- Ba3Sb2O in Cmcm: r2SCAN+rVV10 cell volume per atom 33.9 Å³ per atom [experiment: Ba3Sb2O (Pbam): volume = 33.35 Å³/atom (293 K, diffraction)]
- Ru2NbGe (ruthenium niobium germanide) in I4/mmm: r2SCAN cell volume per atom 14.7 Å³ per atom
- NiTiTe2 in Pmna: r2SCAN+rVV10 cell volume per atom 22.7 Å³ per atom
- Hf6OsBi2 intermetallic in P-62m: r2SCAN cell volume per atom 21.9 Å³ per atom
- CuZn3Ni36O40 (copper zinc nickel oxide) in P-1: r2SCANh cell volume per atom 9.1 Å³ per atom
- GaAlN2 (gallium aluminum nitride) in P3m1: HSE06+D3 cell volume per atom 10.6 Å³ per atom
- Al8NiBe7Si8N24 in P1: r2SCAN cell volume per atom 9.2 Å³ per atom
- Rb2Se2S in Cmc21: r2SCAN+rVV10 cell volume per atom 32.5 Å³ per atom
- K2MnO4 (potassium manganese oxide) in Pnma: r2SCAN+U cell volume per atom 16.3 Å³ per atom [experiment: volume = 16.65 Å³/atom (diffraction)]
- BiMoO4 (bismuth molybdenum oxide) in P21/c: r2SCAN+rVV10 cell volume per atom 13.5 Å³ per atom
- LaRb4Sb3O8 in P3m1, spin-paired calculation: r2SCAN cell volume per atom 21.3 Å³ per atom
- Sr2Bi2Se5 (strontium bismuth selenide) in P-3m1: HSE06+D3 cell volume per atom 28.2 Å³ per atom
- AlBaSiH in P3m1: r2SCAN cell volume per atom 21.2 Å³ per atom
- Ir3Ge (iridium germanide) in I4/mcm: r2SCAN cell volume per atom 14.3 Å³ per atom
- Lu16Cu15VO48 (lutetium copper vanadium oxide) in P1: r2SCAN+U cell volume per atom 10.9 Å³ per atom
- Y2ZrPd3Al3 intermetallic in Amm2: r2SCAN+rVV10 cell volume per atom 19.0 Å³ per atom
- La2Rh2Zn15 intermetallic in C2/m: r2SCAN cell volume per atom 16.4 Å³ per atom
- Na8Cu5O10 (sodium copper oxide) in Cm: r2SCAN cell volume per atom 13.0 Å³ per atom
- Ti10O13 (titanium oxide) in C2/m: PBEsol cell volume per atom 9.8 Å³ per atom
- ScF3 (scandium fluoride) in P6/mmm: r2SCAN cell volume per atom 17.9 Å³ per atom [experiment: volume = 17.69 Å³/atom (305 K, diffraction)]
- Na3TlBr6 (sodium thallium bromide) in P21/c: r2SCAN+rVV10 cell volume per atom 28.2 Å³ per atom
- TaNi9Sb2 in Pmmn: r2SCAN cell volume per atom 12.3 Å³ per atom
- Cu8Ag16P8TeS31 in P1: r2SCANh cell volume per atom 20.2 Å³ per atom
- hexagonal Pd2Si: r2SCAN cell volume per atom 14.1 Å³ per atom [experiment: volume = 13.94 Å³/atom (diffraction)]
- Ti3GaC2 in P63/mmc: r2SCAN cell volume per atom 12.5 Å³ per atom
- KSmTe2 (potassium samarium telluride) in R-3m: r2SCAN+rVV10 cell volume per atom 36.0 Å³ per atom
- Ba3SrTa2O9 in P63/mmc: r2SCAN cell volume per atom 16.6 Å³ per atom [experiment: volume = 16.34 Å³/atom (diffraction)]
- Ba7CdSn12O32 (barium cadmium tin oxide) in Cm: r2SCANh cell volume per atom 15.9 Å³ per atom
- Rh31Zn intermetallic in Pm-3m: r2SCAN cell volume per atom 13.7 Å³ per atom
- Ba6Ge2O in P21/c: r2SCAN cell volume per atom 37.9 Å³ per atom
- CaO (calcium oxide): r2SCAN0 cell volume per atom 13.7 Å³ per atom [experiment: volume = 13.97 Å³/atom (293 K, diffraction)]
- Ta3Ru5B2 (tantalum ruthenium boride) in P4/mbm: r2SCAN cell volume per atom 13.2 Å³ per atom